Simulation summary

Compound  Space group  observed  Functional  Result
cubic CrOs$_{2}$Be  No. 225  -  r2SCAN  bulk modulus K 305 GPa
tetragonal K$_{2}$MnCl$_{5}$  No. 107  -  r2SCAN+U  ΔE$_{f}$ -1.76 eV atom⁻¹
orthorhombic Cs$_{2}$K$_{3}$AgAs$_{2}$  No. 20  -  a fit to the RPA's screening (on r2SCAN's bands)  screening wave vector 1.07 Å⁻¹
rhombohedral NiPdO$_{2}$  No. 166  -  PBEsol  max. atomic moment 0.55 μ_B; magnetization 0.00 T; magnitude of the spin polarization at the Fermi level 0.0 %; FM stabilisation energy against the most favourable competing order -16 meV per magnetic atom
rhombohedral InF$_{3}$  No. 167  density = 4.39 g/cm³ (hexagonal, 298 K)  r2SCAN+U  mass per unit volume 4.82 g/cm³
orthorhombic FeBr$_{2}$  No. 62  -  r2SCAN+U+rVV10  energy of the lowest non-altermagnetic order relative to the lowest altermagnetic order 2.1 meV per magnetic atom
tetragonal LaOsB  No. 129  -  PBE  computed band-gap energy 0.00 eV
OsSi2P4  Cmc21  -  r2SCAN  volume 16.4 Å3/atom
monoclinic Ba$_{4}$BeHgAs$_{4}$  No. 12  -  r2SCAN+rVV10  ΔE$_{f}$ -1.03 eV atom⁻¹
tetragonal Tl$_{2}$PbCl$_{4}$  No. 122  -  r2SCAN+rVV10  ΔE$_{f}$ -1.30 eV atom⁻¹
rhombohedral LuOF  No. 166  -  HSE06  computed direct gap E$_{g}$^dir 6.58 eV
monoclinic Co$_{5}$F$_{12}$  No. 10  -  r2SCAN+U  ΔE$_{f}$ -2.20 eV atom⁻¹
AlCrV2O6  R3  -  r2SCAN+U  volume 9.6 Å3/atom
Pt5InSi  P4/mmm  -  r2SCAN  shear modulus G 75 GPa; E-modulus 202 GPa
CuTe2Br  P21/c  optical gap = 1.2 eV (single crystal, 298 K, spectral reflectance)  HSE06  computed direct gap E$_{g}$^dir 1.58 eV; computed band gap with SOC 1.26 eV
monoclinic KPH$_{2}$  No. 11  -  G0W0 with the Bethe-Salpeter equation (from r2SCAN)  computed optical energy gap from BSE on top of G0W0 3.43 eV; lowest direct exciton energy (G0W0+BSE) 3.43 eV; computed binding energy of the exciton associated with the optical gap 0.98 eV
manganotapiolite (MnTa$_{2}$O$_{6}$)  -  -  PBE+U  total magnetic moment per atom 0.00 μB/atom
triclinic AlV(OH)$_{6}$  No. 1  -  r2SCAN+U+rVV10  mass per unit volume 3.05 g/cm³; formation energy with respect to competing phases 31 meV per atom
cubic CoRhPd$_{6}$  No. 225  -  r2SCAN  max. atomic moment 2.36 μ_B; magnetization 0.50 T; magnitude of the spin polarization at the Fermi level 29 %; FM stabilisation energy against the most favourable competing order 33 meV per magnetic atom
Na4Fe3O8  P212121  -  r2SCAN+U  mass per unit volume 3.75 g/cm³; formation energy with respect to competing phases 64 meV per atom
orthorhombic Rb$_{2}$Au$_{3}$  No. 71  volume = 28.51 Å³/atom (diffraction)  PBE  volume 30.5 Å3/atom
MnNbO4  I-4m2  -  r2SCAN  max. atomic moment 1.84 μ_B; magnetization 0.33 T
CsCl-type CoAl  -  -  linear response in LDA  max. Stoner factor 0.68
triclinic Au$_{2}$I$_{3}$Br  No. 2  -  optB86b-vdW  total magnetic moment per atom 0.00 μB/atom